Calculated properties

Calculations on D023 MnPd3 (space group I4/mmm) (-2% biaxial strain in the (100) plane) with PBEsol+DMFT yield a calculated band gap of 0.00 eV.
Calculations on Zn2Hg4MgTe7 (space group No. 44) with HSE06 yield a calculated band gap of 0.79 eV.
Calculations on WSnS4 (space group No. 115) (at the lattice parameters of TiSnS4) with HSE06 yield a calculated band gap of 0.00 eV.
With HSE06, we obtain for Sn4Au4YLa3 (space group No. 12) a calculated band gap of 0.00 eV.
Calculations on Al2Se3S2 (space group No. 8) (-1% [010] uniaxial strain) with PBEsol yield a calculated band gap of 1.76 eV.
With HSE06, we obtain for Al3In2Sc2N7 (space group No. 8) a calculated band gap of 3.04 eV.
With HSEsol, we obtain for Hf2PbSr3O9 (space group No. 164) a calculated band gap of 4.66 eV.
Calculations on VSrSbO6 (space group No. 2) (P-1-ordered, unlike-pair fraction 67%) with revTPSS yield a calculated band gap of 1.94 eV.
Calculations on NiPd3Ti2Ge3 (space group No. 38) with r²SCAN yield a calculated band gap of 0.00 eV.
With rVV10, we obtain for NiFe3Zr2 (space group No. 166) (remark: not the ground state) a calculated band gap of 0.00 eV.
Calculations on PtCaO3 (space group No. 182) with GW (G0W0@r2SCAN) yield a calculated band gap of 4.12 eV.
Calculations on C34H16 (space group No. 14) with HSE06+D3 yield a calculated band gap of 2.00 eV.
With HSE06, we obtain for In3B2As5 (space group Imm2) a calculated band gap of 0.57 eV.
As measured, W0.5Mo0.5Se2 (monolayer, P63/mmc) has an optical gap of 1.57 eV (monolayer, 300 K, photoluminescence). Calculations on ordered W0.5Mo0.5Se2 (space group No. 35) with GFN1-xTB (tight binding) (remark: doubtful: it relaxed to a cell whose proportions differ from the given one's by over 8%) yield a calculated band gap of 1.22 eV.
Calculations on AgLaSbF (space group No. 129) (-3% [001] uniaxial strain) with HSEsol (remark: doubtful: the gap is so narrow that the bands may be crossed or inverted) yield a calculated band gap of 0.14 eV.
Calculations on Al5Mn2Hf (space group No. 139) with PBEsol+DMFT yield a calculated band gap of 0.00 eV.
With r2SCAN+D3(BJ), we obtain for C2H12Ga2N2 (space group P21/c) (+0.75% shear strain between [001] and [010]) a calculated band gap of 5.20 eV.
With HSE12s, we obtain for Ca4Sb2S (space group I-42d) (+1% biaxial strain in the (001) plane) a calculated band gap of 1.78 eV.
Calculations on Al4Ga3P6As (space group No. 160) (+2.4% isotropic strain within the (0001) plane) with evGW0@PBEsol yield a calculated band gap of 1.84 eV.
Calculations on BClBrI (space group No. 11) (+1% isotropic strain within the (010) plane) with r²SCAN yield a calculated band gap of 3.85 eV.
With PBEsol+DMFT, we obtain for Pt5NiPd4 (space group P4/mmm) (on the lattice of Pt5NiCu4) a calculated band gap of 0.00 eV.
Calculations on copper molybdate-III with PBEsol+SOC (remark: not the ground state; doubtful) yield a calculated band gap of 0.00 eV.
Calculations on Ni2CoPt12 (space group No. 87) with r²SCAN yield a calculated band gap of 0.00 eV.
With HSE06, we obtain for ordered AgCNTe0.75S0.25 (space group No. 6) (+4.5% isotropic strain within the (001) plane) a calculated band gap of 2.66 eV.